First-principles data

Within r²SCAN+D3(BJ), SiCP2 [Pmn21, orthorhombic] is found to have a volume per atom of 14.5 Å³ per atom. Ti2VSi2C5 [P3m1, trigonal] (+1.5% biaxial strain parallel to (11-20)) was studied in GGA-PBEsol, where its volume per atom equals 11.7 Å³ per atom. CdZnPt8Mg6 [Cmmm, orthorhombic] was studied in GGA-PBEsol, where its volume per atom equals 15.3 Å³ per atom. CsCl-type AlIr (external pressure of 4 GPa) was studied in vdW-DF-cx, where its volume per atom equals 13.4 Å³ per atom. Experimentally, unstrained CoHgC4N4Se4 (I-4) has a volume of 21.00 Å³/atom (213 K, diffraction). CoHgC4N4Se4 [I-4, tetragonal] (-0.8% biaxial strain parallel to (001)) was studied in r2SCAN meta-GGA (remark: doubtful: it relaxed to a cell whose proportions differ from the given one's by over 8%), where its volume per atom equals 22.1 Å³ per atom. Within r²SCAN+rVV10, cobalt phosphorus trisulfide [C2/m, monoclinic] is found to have a volume per atom of 17.4 Å³ per atom. Ga2B2P3Sb [R3m, rhombohedral] (+1.5% biaxial strain parallel to (0001)) was studied in HSE06 hybrid DFT, where its volume per atom equals 17.9 Å³ per atom. RbCsTeSe [P3m1, trigonal] was studied in PET-OMat-S (machine-learned potential), where its volume per atom equals 48.0 Å³ per atom. Within MACE-MPA-0 (machine-learned potential), Ga2IrFeLa [I-4m2, tetragonal] (remark: doubtful: it relaxed to a cell whose proportions differ from the given one's by over 8%) is found to have a volume per atom of 18.8 Å³ per atom. Co3NiSi8 [Cmmm, orthorhombic] (-2.4% biaxial strain parallel to (001)) was studied in PET-OMAD-S (machine-learned potential), where its volume per atom equals 12.2 Å³ per atom. Within GGA-PBEsol, pyrite-type platinum pernitride (-0.8% biaxial strain parallel to (001)) is found to have a volume per atom of 9.1 Å³ per atom. Within SOGGA11, Si7Ge2Sn5 [R3m, rhombohedral] (external pressure of 4 GPa) is found to have a volume per atom of 24.0 Å³ per atom. Within r2SCAN meta-GGA, chalcopyrite CdSnP2 [I-42d] (+2% biaxial strain in the (100) plane) is found to have a volume per atom of 25.9 Å³ per atom. Ir3RuO8 [Immm] was studied in GGA-PBEsol, where its volume per atom equals 10.5 Å³ per atom. Within MACE-MPA-0 (machine-learned potential), Rh5Hf [Cmmm, orthorhombic] is found to have a volume per atom of 14.9 Å³ per atom. Within PET-OMat-S (machine-learned potential), Ni3Cu3Fe [I4mm, tetragonal] is found to have a volume per atom of 11.3 Å³ per atom.